First-principles data

Q: What does PBEsol give for the neutral point defect v_Y (6-fold site) in rhombohedral Y7CoI12 (R-3, #148) (supercell size: 40 atoms)?
A: The net spin moment of the cell is 3 μB and the largest spin moment on one atom is 0.097 μB.

Q: What does HISS give for the (11-20) surface of CsCaSbBr6 (P312) (14.7 Å film)?
A: The electron affinity is 3.19 eV.

Q: What does HSE12s give for a (100) film of Sc5SiSe4 (about 9 Å thick ({310} on the underlying cubic axes), with Te for the outermost Se)?
A: The density of states within about 0.2 eV of the Fermi level is 0.386 states/eV per atom.

Q: What does r2SCAN give for Ta substituting for Sc (next to 3 Al, 4 Cu, 1 Ir and 6 Sc) in Sc4IrCu2Al (R-3m) (1 in 16)?
A: The lattice constant a is 4.606 Å, the lattice constant c is 22.73 Å, the mean distance from the doped site to its 14 nearest neighbours is 2.980 Å and the change in volume per atom is -0.820 %.

Q: What does PET-OMat-S+D3(BJ) (machine-learned potential) give for tetragonal MgAg2TiS4 (I-4, #82)?
A: The bulk modulus is 63 GPa.

Task: estimate the HSE06 result for the hexagonal Y2Pt3Cu(10-10) surface (P63/mmc, #194) (film thickness 9.4 Å).
Answer: work function 3.40 eV

Q: What does HSE06 give for the point defect In_Al in L12 titanium trialuminide (Pm-3m, #221) (1 out of 24)?
A: The density of states within about 0.4 eV of the Fermi level is 0.445 states/eV per atom.

Q: What does HSE06+BSE give for the (010) surface of Mg5CdS6 (C2/m) (5.5 Å film)?
A: The binding energy of the lowest direct exciton is 0.732 eV.

Task: estimate the r2SCAN+D3(BJ) result for the neutral point defect Ca_Rb in rhombohedral rubidium calcium trichloride (R3c, #161) (supercell size: 40 atoms, reference: pure elements).
Answer: formation energy 1.90 eV

Task: estimate the PBEsol result for LaYO3 (C2/m).
Answer: hole mass (harmonic mean over directions) 1.928 m_e, shear modulus (Hill average) 47.14 GPa, Young's modulus (Hill average) 126.4 GPa, energy of mixing from La2O3 and Y2O3 in the P-3m1 structure 25.10 meV/atom, Poisson's ratio (Hill average) 0.340 and longitudinal speed of sound in a polycrystal 5.589 km/s

Q: What does r2SCAN+D4 give for the monoclinic Mg2AgInS4(010) surface (Cm, #8) (film thickness 10.1 Å)?
A: The calculated smallest direct gap is 1.623 eV.

Task: estimate the HSE06 result for tetragonal AgHgPS4 (I-4, #82).
Answer: calculated band gap 2.48 eV
In experiments on AgHgPS4 (Pc), the band gap is 2.63 eV (optical band gap).

Task: estimate the MS-PBEl result for the cubic HfSeTe(100) surface (F-43m, #216) (film thickness 9.7 Å) (remark: doubtful: the gap is so narrow that the bands may be crossed or inverted).
Answer: calculated smallest direct gap 0.172 eV

Q: What does r2SCAN give for Nb2Pd (Fmmm)?
A: The density of states within about 0.4 eV of the Fermi level is 0.720 states/eV per atom.

Q: What does PBEsol give for tetragonal NaAgIn2Te4 (I-42m, #121)?
A: The lattice constant a is 6.378 Å, the lattice constant c is 13.71 Å, the density is 5.186 g/cm³, the mean distance to the nearest neighbour is 2.796 Å and the mean distance from In to its 4 nearest neighbours is 2.808 Å.

Q: What does PET-OMat-S (machine-learned potential) give for the neutral point defect v_Cd (site 3 of 4) in orthorhombic PbCd7S8 (Amm2, #38) (supercell size: 32 atoms, reference: pure elements)?
A: The formation energy is 2.59 eV.